Simulation summary

[PBEsol] Sr2AgCuAs2 (P-6m2): volume = 23 Å³/atom
[r2SCAN] AgGa3Pd2Sr3Zn3 (Cm, No. 8): volume = 23 Å³/atom
[rev-vdW-DF2] ordered Ge0.5Si0.5C (P-6m2, No. 187), at 4.5 GPa: volume = 13 Å³/atom
[rev-vdW-DF2] Ca2HfSb4Zr (P2/m, No. 10): volume = 28 Å³/atom
[HSE06+D3(BJ)] HgNO2 (P21/c), at 3 GPa: volume = 14 Å³/atom
[HSE06] CoPt3 (I4/mmm, No. 139): volume = 15 Å³/atom; vs expt.: CoPt3 (Pm-3m): volume 14.06 Å³/atom (diffraction)
[HSE06] ordered Hf0.5Zr0.5O (P321, No. 150): volume = 13 Å³/atom
[HSE06] MgCdZn2Se2S2 (C2), -2.25% biaxial strain in the (001) plane: volume = 23 Å³/atom
[PBEsol] TlZnInCl6 (P312): volume = 28 Å³/atom
[HSE06] PdTa5 (Cmmm, No. 65): volume = 17 Å³/atom
[WC] Au2CaLa (Fm-3m, No. 225): volume = 25 Å³/atom
[SOGGA11] MgTiZn (P4/nmm, No. 129): volume = 19 Å³/atom
[HISS] Ni2ReTi3 (P4/mmm, No. 123): volume = 14 Å³/atom
[PBEsol] HfMnPt2 (I4/mmm, No. 139): volume = 16 Å³/atom
[PET-OMat-S (machine-learned potential)] CNTiV (R3m, No. 160), at 7.5 GPa: volume = 9 Å³/atom
[mBEEF] AlRu3Ti2 (P4/mmm, No. 123): volume = 14 Å³/atom